* double perovskite TaTbBa2O6 in No. 87: r2SCAN volume 15 Å³ per atom
* Al2(HPO3)3 (aluminum phosphite) in No. 176: r2SCAN volume 11 Å³ per atom [lab value: volume = 11.14 Å³/atom (293 K, diffraction)]
* intermetallic CaMn2Bi2 in No. 164: r2SCAN volume 28 Å³ per atom
* Pd2Sr2SiP in No. 187: r2SCAN volume 23 Å³ per atom